Calculated properties

hexagonal Mg<sub>14</sub>GaSb in P-6m2
functional: r²SCAN+D4
DOS within ~0.4 eV of E<sub>F</sub>: 0.367 states/eV per atom

B1 indium(III) nitride
functional: DFT (PBEsol)
volume per atom: 12.5 Å³ per atom
observed: InN (P63mc): volume 15.39 Å³/atom (diffraction)

trigonal Mo<sub>3</sub>WS<sub>5</sub>Se<sub>3</sub> in P3m1, (0001) biaxial strain, ε = -1.6%
functional: MACE-MPA-0+D3(BJ) (machine-learned potential)
strain energy per atom: 9.032 meV atom⁻¹
direction-averaged in-plane stress σ<sub>ip</sub> (positive for tension): -5.010 GPa

orthorhombic HfZrIn in Ima2
functional: PET-OMAD-S (machine-learned potential)
bulk modulus: 103 GPa

cubic strontium titanium oxide in Pm-3m
functional: PBE+U
calculated direct band gap: 2.622 eV
observed: smallest direct gap 3.75 eV (perovskite, ellipsometry)

tetragonal V<sub>6</sub>Zn<sub>2</sub>CSe in P4/mmm
functional: DFT (PBEsol)
calculated energy gap: 0.00 eV

WTaS<sub>4</sub>, ultrathin sheet
functional: DFT (PBE)
work function Φ: 5.83 eV

GaAlO3 in Pm-3m
functional: MACE-MPA-0 (machine-learned potential)
volume per atom: 10.2 Å³ per atom